First-principles data

compound & symmetry & system & theory & remark & result & experiment \\
\hline
3R-tungsten disulfide & R3m, rhombohedral & two-dimensional (2D) nanosheet, 4 layers & SCAN & doubtful & E_vac − E_VBM 5.16 eV & WS2 (R3m): ionisation energy 5.74 eV (film, 1 layer) \\
ordered Hf₀.₅Ti₀.₅TaSi₄ & Pm, monoclinic & neutral Ta vacancy (VTa) (site 1 of 2), 24-atom cell, from the pure elements & r2SCAN & - & defect formation energy 1.23 eV & - \\
YTh₃P₈ & Pm, monoclinic & - & PBEsol & doubtful: the cell and its end members may not have kept one structure & E_mix (ref. ThP₂ and YP₂, both Pnma) 18.85 meV per atom & - \\
tetragonal strontium hafnate & I4/mcm, tetragonal & - & SevenNet-0 (machine-learned potential) & - & volume per atom 13.9 Å^3/atom & - \\
ScYO₃ (100) & C2/m, monoclinic & 11.6 Å film & RPBE & - & EA 1.95 eV & - \\
Se₈S & P1, triclinic & - & LDA & doubtful: it includes the strain energy of another functional's geometry & ΔH_mix from the P3121 end members Se and S 11.51 meV per atom & - \\
bcc iron & - & neutral N in an interstitial position (Nᵢ), 32-atom cell & r2SCAN & doubtful: two programs disagree under PBEsol & net spin magnetic moment per cell 82.05 μ_B; maximum local spin moment 2.741 μ_B & - \\
Sc₂GeHfO₇ (010) & Cm, monoclinic & 13.2 Å film & r2SCAN & - & surface energy per unit area 1.30 J/m2 & - \\
HInO₂ (100) & Pmn2₁, orthorhombic & 6.5 Å film & PBE0@PBE & - & theoretical band-gap energy 4.33 eV & HInO2 (Pmn21): optical gap 3.7 eV (at an unstated temperature, by diffuse reflectance, on a powder) \\
WCoAl (0001) & P3₁12, trigonal & 6.4 Å film & r2SCAN & doubtful: it includes the strain energy of another functional's geometry & surface energy per unit area 1.79 J/m2 & - \\
wurtzite copper(I) iodide & - & - & PBE+D3 & - & volume per atom 28.0 Å^3/atom & volume 28.51 Å³/atom (diffraction) \\
InGaNAs & P3m1, trigonal & neutral Cu in an interstitial position (Cuᵢ), 36-atom cell & LDA & - & electronic density of states near the Fermi level (within about 0.4 eV) 0.083 states/eV per atom & - \\
TaAsO & P2₁/c, monoclinic & - & r2SCAN & - & unit cell dimension a 6.010 Å; length of lattice vector b 5.715 Å; cell length c 5.490 Å; crystallographic density D_x 9.703 g/cc; mean nearest-neighbour distance 2.198 Å; lattice parameter β (conventional cell) 99.30 deg & - \\
CoNi₂Cu (110) & Pmm2, orthorhombic & 4.0 Å film & WC & - & theoretical band-gap energy 0.00 eV & - \\
ZrCuSiAs (100) & P4/nmm, tetragonal & 5.5 Å film & optB88-vdW & doubtful: it includes the strain energy of another functional's geometry & surface energy per unit area 1.87 J/m2 & - \\
ordered W₀.₅Mo₀.₅Te₂ & P2₁/m, monoclinic & substitutional Sb on the Te site (SbTe) (site 1 of 4), 6.25% Sb & PBE & - & electronic density of states near the Fermi level (within about 0.4 eV) 0.321 states/eV per atom & - \\
In₂CO & R3m, rhombohedral & - & MACE-MPA-0 (machine-learned potential) & - & formation energy -0.15 eV atom⁻¹ & - \\
Zr₅CuSn₃ & P6₃/mcm, hexagonal & - & r2SCAN & - & electronic density of states near the Fermi level (within about 0.4 eV) 0.726 states/eV per atom & - \\
ordered ZnS₀.₅Se₀.₅ (112̄0) & P3m1, trigonal & 5.9 Å film & HSE06+D3(BJ)-ATM & - & E_vac − E_VBM 6.64 eV & - \\
ordered Hf₀.₂₅Zr₀.₂₅Ti₀.₅O₂ & P2, monoclinic & - & PBEsol & - & unit cell dimension a 5.468 Å; length of lattice vector b 5.481 Å; cell length c 5.746 Å; crystallographic density D_x 5.390 g/cc; mean nearest-neighbour distance 1.946 Å; lattice parameter β (conventional cell) 118.0 deg & - \\
Y₂Ru₃Co & R3̄m, rhombohedral & neutral Ru vacancy (VRu), 24-atom cell & PBEsol & doubtful & electronic density of states near the Fermi level (within about 0.4 eV) 1.105 states/eV per atom; net spin magnetic moment per cell 3.019 μ_B; maximum local spin moment 0.837 μ_B & - \\
MgF2 & P3121 & O substituting for F, 16.7% O & r2SCAN & - & net spin magnetic moment per cell 1 μ_B; maximum local spin moment 0.748 μ_B & - \\
cobalt(III) chloride & P6₃/mcm, hexagonal & - & PET-OMat-S (machine-learned potential) & doubtful: it includes the strain energy of another functional's geometry & formation energy -0.79 eV atom⁻¹ & - \\
FeMoSi₂ (001) & P2₁, monoclinic & 9.4 Å film & PBE & - & workfunction 3.62 eV & - \\